formula & symmetry & system & experiment & functional & remark & result \\
\hline
Ga3In2N4Sb & Cm & - & - & DFT-r2SCAN & - & density 6.581 g/cm³; mean distance to the nearest neighbour 2.067 Å; lattice constant a 11.41 Å; lattice constant b 3.495 Å; lattice constant c 8.766 Å; β of the conventional cell 117.1 ° \\
NbCuCo4 & F-43m & - & - & DFT-r2SCAN & - & lowest optical phonon at the zone centre (negative if imaginary) 105.2 cm⁻¹ \\
Ca3Cd2Se4Te & Cm, monoclinic & - & - & DFT-r2SCAN & - & highest zone-centre vibration of the computed cell 200.8 cm⁻¹ \\
Zn2Sc6O & Fm-3m, cubic & in the Mg2Sc6O lattice & - & DFT-PBEsol & - & lowest optical phonon at the zone centre (negative if imaginary) -60.64 cm⁻¹ \\
KBaBi & F-43m, cubic & - & - & PET-MAD-S 1.6 (machine-learned potential) & - & shear modulus (Hill average) 10.20 GPa; Young's modulus (Hill average) 25.88 GPa; elastic constant C11 36.72 GPa; elastic constant C12 9.57 GPa; elastic constant C44 8.42 GPa; highest zone-centre vibration of the computed cell 112.3 cm⁻¹ \\
SiSn & P-6m2, hexagonal & -2% (0001) biaxial strain & - & M06-SX & - & calculated smallest direct gap 1.016 eV \\
In4TeSeS2 & Cm, monoclinic & - & - & HSE06+D3(BJ) & - & calculated band gap 1.25 eV \\
Ba2SrH3O3Br3 & R3, rhombohedral & - & - & DFT-r2SCAN & doubtful: differences from other cells or methods may come from unequal k-meshes, smearings or other settings; without LO-TO splitting & highest zone-center phonon 3738 cm-1 \\
SnPb3Cl4I4 & P1, triclinic & - & - & rVV10 & doubtful: it relaxed to a cell whose proportions differ from the given one's by over 8% & formation energy -1.13 eV/atom \\
TaNb2IrNi2 & I4/mmm, tetragonal & - & - & DFT-r2SCAN & - & density 12.71 g/cm³; mean distance to the nearest neighbour 2.714 Å; lattice constant a 3.959 Å; lattice constant c 22.55 Å; mean distance from Nb to its 12 nearest neighbours 2.748 Å; mean distance from Ta to its 12 nearest neighbours 2.763 Å \\
hexagonal Fe3Sn & - & +2.4% (0001) biaxial strain & - & SCAN & - & calculated band gap 0.00 eV \\
Mg2Sc2Cu & I4/mmm, tetragonal & -0.5% uniaxial strain parallel to [100] & - & SevenNet-0 (machine-learned potential) & without LO-TO splitting & highest zone-center phonon 210 cm-1 \\
K2Tl3InBr6 & C2, monoclinic & +1.5% biaxial (001) strain at constant perpendicular cell length & - & DFT-PBEsol & - & static dielectric constant 17.8 \\
CsSbTe2 & R-3m, rhombohedral & - & - & DFT-r2SCAN & - & volume 39.9 Å³/atom \\
BaSe3 & Pc, monoclinic & - & BaSe3 (P-421m): band gap = 1.6 eV (powder, optical absorption edge) & MS-PBEl & doubtful: it relaxed to a cell whose proportions differ from the given one's by over 8% & calculated band gap 1.19 eV \\
Cu5AuGa2 & I4/mmm & - & - & HSE03 & - & volume 13.5 Å³/atom \\